Crystal & Space group & Functional & Result & experimental value \\
\hline
alpha-LaB3O6 & - & r²SCAN & theoretical least direct gap 5.46 eV & - \\
Sc2PtAu & P4/mmm & PBEsol & energy of formation -1.02 eV/atom & - \\
CrCoPt2 & P4/mmm & PBE & density 15.05 g/cm³; energy above competing phases 37 meV/atom; cohesive energy 5.24 eV/atom; states at Fermi level 1.04 per eV per atom & - \\
marcasite-type RuP2 & Pnnm & r2SCAN, quasi-harmonic to first order & mean linear thermal expansion at 300 K by r2SCAN 5.1 10⁻⁶/K; mean linear thermal expansion from 300 to 1000 K by r2SCAN 5.9 10⁻⁶/K; mean Grüneisen parameter at 300 K by r2SCAN 1.27 & - \\
Ti2GaN & P63/mmc & r²SCAN & phonon-limited resistivity at 300 K 21.9 μΩ cm & - \\
AuSiP & R3m & r2SCAN, static, by perturbation theory & powder-averaged static d 22.66 pm/V; largest static d for like polarisations 51.06 pm/V & - \\
BaZrO3 & Imma & r2SCAN, of the electrons alone, at long wavelengths & refractive index 2.118; birefringence 0.001 & - \\
ZrPdSb & Pnma & r²SCAN & volume 19.7 Å³/atom & volume 19.17 Å³/atom (diffraction) \\
Li2TlB2 & R-3m & r2SCAN+rVV10 & energy of formation -0.15 eV/atom & - \\
YCuOTe & P4/nmm & PBE & energy of formation -1.82 eV/atom & - \\
SrNiGe2 & Cmcm & r²SCAN & net moment 0.00 μB/atom & - \\
Ta2NbAlB8 & P6/mmm & r²SCAN & net moment 0.00 μB/atom & - \\
Ca3Pd2H7 & I4/mmm & PBEsol & lowest plasma frequency of any direction 0.10 eV; highest plasma frequency of any direction 4.91 eV; root-mean-square Fermi velocity 8.28 10⁵ m/s; resistivity times mean free path 27.2 10⁻¹⁶ Ω m²; resistivity times mean free path, along the best axis 18.1 10⁻¹⁶ Ω m²; spin polarisation of the current, negative for the minority spin 0.0 % & - \\
TaH & Cccm & r²SCAN & energy of formation -0.21 eV/atom & - \\
LiLuZnN2 & P3m1 & G₀W₀@r2SCAN, before the exciton & theoretical band gap by G0W0, before the exciton 2.88 eV & - \\
ZrN2 & I4/mcm & r²SCAN & volume 10.0 Å³/atom & - \\